Ba3AlSe4Cl (Pnma): theory against experiment

### Volume
| source | value | notes |
|---|---|---|
| r²SCAN+rVV10 | 30.34 Å³/atom | calculated |
| lab | 30.34 Å³/atom | 296 K, diffraction |